DFT results

According to MACE-MPA-0 (machine-learned potential), NiAs-type CrTe [P63/mmc] has an atomic volume of 23.3 Å^3/atom. Experiment gives CrTe (P63/mmc) a volume of 21.31 Å³/atom (diffraction). At the PBE+D3(BJ) level, Pt1 Se4 Sn1 [No. 12] shows an atomic volume of 22.9 Å^3/atom. According to PBE, Al2 Pt1 Ta1 [No. 139] has an atomic volume of 15.9 Å^3/atom. At the LDA level, ordered W₀.₂₅Mo₀.₇₅O₃ [No. 38] shows an atomic volume of 11.8 Å^3/atom.